* K4SrSe2F2 in P4/mmm, +1.2% uniaxial strain along [001]: SevenNet-l3i5+D3(BJ) (machine-learned potential) volume per atom 38.9 Å^3/atom
* beta-H$_{2}$CdO$_{2}$: r2SCAN+D3(BJ)-ATM volume per atom 9.8 Å^3/atom; vs lab value: H2CdO2 (Cm): volume = 9.85 Å³/atom (diffraction)
* TaNb$_{2}$C$_{3}$ (tantalum niobium carbide) in Cm, #8: SevenNet-0 (machine-learned potential) volume per atom 11.3 Å^3/atom
* Ag2CuSn in Pmn21, at 15 GPa: DFT (PBEsol) volume per atom 15.1 Å^3/atom
* InGa$_{5}$N$_{6}$ (indium gallium nitride) in Cm, #8: GFN1-xTB (tight binding) volume per atom 13.6 Å^3/atom
* InGaSe$_{2}$ (indium gallium selenide) in R3m, #160: PBE+D3(BJ) volume per atom 26.8 Å^3/atom
* Ga2AlAs3 in Imm2, -0.8% uniaxial strain along [010]: PBE+D3 volume per atom 23.2 Å^3/atom
* Hg$_{2}$SSe in Cm, #8: DFT (PBEsol) volume per atom 27.2 Å^3/atom
* Ga$_{5}$AlAs$_{6}$ (gallium aluminum arsenide) in C222, #21, -1% (001) biaxial strain: MACE-MPA-0 (machine-learned potential) volume per atom 23.4 Å^3/atom
* Ta$_{2}$W$_{2}$CN$_{3}$ in Imm2, #44: DFT (PBEsol) volume per atom 10.4 Å^3/atom
* InS (indium sulfide) in P$\bar{6}$m2, #187: r2SCAN+D3(BJ) volume per atom 26.4 Å^3/atom; vs lab value: InS (Pnnm): volume = 23.29 Å³/atom (diffraction)
* TaSi$_{5}$C$_{5}$Sn in P3, #143, [11$\bar{2}$0] axis strained uniaxially by -1.5%: PET-OMat-S (machine-learned potential) volume per atom 12.3 Å^3/atom
* CdHg$_{2}$Zn$_{3}$O$_{6}$ (cadmium mercury zinc oxide) in Cm, #8, -1.5% (100) biaxial strain: DFT (LDA) volume per atom 13.5 Å^3/atom
* bcc Cu: MACE-MPA-0 (machine-learned potential) volume per atom 12.1 Å^3/atom; vs lab value: Cu (Fm-3m): volume = 11.81 Å³/atom (diffraction)
* In$_{3}$Al$_{2}$GaP$_{3}$As$_{3}$ in Cm, #8: DFT (PBEsol) volume per atom 24.1 Å^3/atom
* Bi$_{3}$SbTe$_{6}$ in R3m, #160: GFN1-xTB (tight binding) volume per atom 30.2 Å^3/atom
* HgCdSTe in R3m: Stillinger-Weber (force field) volume per atom 29.1 Å^3/atom
* B2 CoFe in Pm$\bar{3}$m, #221: DFT (PBE) volume per atom 11.5 Å^3/atom; vs lab value: volume = 11.66 Å³/atom (diffraction)
* BaFe$_{2}$PbO$_{6}$ (barium iron lead oxide) in P4/mmm, #123, -2.4% (001) biaxial strain: MACE-MPA-0 (machine-learned potential) volume per atom 12.5 Å^3/atom
* Cu2HgSnS4 in I-42m: DFT (PBEsol) volume per atom 20.9 Å^3/atom
* InAl$_{5}$N$_{6}$ (indium aluminum nitride) in R32, #155: DFT (PBE) volume per atom 10.9 Å^3/atom
* VMoO$_{5}$ (vanadium molybdenum oxide) in I4mm, #107, at p = 5 GPa: DFT (PBEsol) volume per atom 15.7 Å^3/atom; vs lab value: VMoO5 (P4/n) at ambient pressure: volume = 13.30 Å³/atom (diffraction)
* tetragonal BaTiO$_{3}$: rigid-ion Morse (force field) (remark: doubtful) volume per atom 12.8 Å^3/atom; vs lab value: volume = 12.81 Å³/atom (298 K, diffraction)
* rock-salt CoO in Fm$\bar{3}$m, #225: PET-OMat-S (machine-learned potential) (remark: not the ground state) volume per atom 9.9 Å^3/atom; vs lab value: volume = 9.68 Å³/atom (diffraction)
* TlMnF3 in Pm-3m, +1.5% uniaxial strain along [001]: DFT (PBE) volume per atom 16.0 Å^3/atom
* Mg4PBr5 in P-62m: DFT (PBE) volume per atom 29.1 Å^3/atom
* Zn$_{3}$Bi$_{2}$S$_{2}$Cl$_{8}$ in C2/m, #12: r2SCAN+rVV10 volume per atom 23.6 Å^3/atom
* In3Ga3Al2N8 in Cm, +1.5% biaxial strain in the (100) plane: GFN1-xTB (tight binding) volume per atom 14.6 Å^3/atom
* CdPTe$_{3}$ in C2/m, #12, -1.5% (001) biaxial strain: PBE+D3(BJ) volume per atom 29.3 Å^3/atom
* ordered BaHf0.5Zr0.5Te3 in P-3m1, pressure: 2 GPa: DFT (PBE) volume per atom 33.1 Å^3/atom
* GeSi$_{5}$N$_{8}$ in R$\bar{3}$m, #166, +2.4% (0001) biaxial strain: DFT (PBE) volume per atom 9.1 Å^3/atom
* Cd$_{5}$ZnS$_{3}$Se$_{3}$ in P3m1, #156, +0.5% (0001) biaxial strain: DFT (r2SCAN) volume per atom 26.3 Å^3/atom